Simulation summary

Heusler Ni₂HfSn / r2SCANh / enthalpy of formation: -0.52 eV/atom
wurtzite cadmium selenide / revPBE+D3 / a: 4.306 angstrom / lattice parameter c: 7.039 angstrom; vs measured: a = 6.05 Å
tetragonal TiAu₂ (I4/mmm) / PBEsol / a: 3.414 angstrom / lattice parameter c: 8.466 angstrom; vs measured: a = 3.419 Å
hexagonal barium manganite (BaMnO₃) (P6₃mc) / BLYP / NAC-corrected ω_max at Γ: 632 cm^-1
rhombohedral potassium metaborate (KBO₂) (R3̄c) / r2SCAN / enthalpy of formation: -2.47 eV/atom; vs measured: formation enthalpy -981.6 kJ/mol (298.15 K)
rhombohedral bismuth triiodide (R3̄) / r2SCANh / volume: 46.3 A^3/atom; vs measured: volume 42.23 Å³/atom (diffraction)
aragonite-type lead carbonate / revPBE / calculated E_gap: 3.38 eV; vs measured: band gap 4.4 eV
anosovite-type tantalum(V) nitride / rev-vdW-DF2 / enthalpy of formation: -1.18 eV/atom; vs measured: formation enthalpy -849.8 kJ/mol (powder, high-temperature oxide melt drop solution calorimetry)
monoclinic K₃Ta₂AsS₁₁ (Cc) / HSE06 / volume: 26.4 A^3/atom; vs measured: volume 24.22 Å³/atom (100 K, diffraction)
KTP-type potassium titanyl arsenate / RPBE / volume: 15.8 A^3/atom; vs measured: volume 14.43 Å³/atom (293 K, diffraction)
trigonal selenium / RPBE (remark: it relaxed far from the starting structure) / a: 6.129 angstrom / lattice parameter c: 5.004 angstrom; vs measured: a = 4.35, c = 4.96 Å (A8)
α-CsCl (Pm-3m) / revPBE (remark: without LO-TO splitting) / highest phonon wavenumber at q = 0 (without LO–TO splitting): 52 cm^-1; vs measured: CsCl (Pm-3m): highest zone-centre phonon 101 cm⁻¹ (film, far-infrared transmission)
monazite-type lead chromate / r2SCAN / binding energy per atom relative to free atoms: 4.69 eV/atom; vs measured: cohesive energy 2519.2 kJ/mol (standard enthalpy of atomisation at 298 K)
cesium silver indium chloride double perovskite (Fm3̄m) / HSE06 / enthalpy of formation: -1.53 eV/atom
monoclinic cobalt phosphorus trisulfide (CoPS₃) (C2/m) / r2SCAN+D4 / longitudinal sound velocity: 4.53 km s⁻¹ / vT: 2.63 km s⁻¹ / θD: 282 K
Cu2O(SO4) (C2/m) / PBE / spin contribution to the Cu magnetic moment: 0.52 Bohr magnetons; vs measured: ordered moment 0.86 μB (monoclinic dolerophanite, for Cu, 1.5 K, neutron powder diffraction)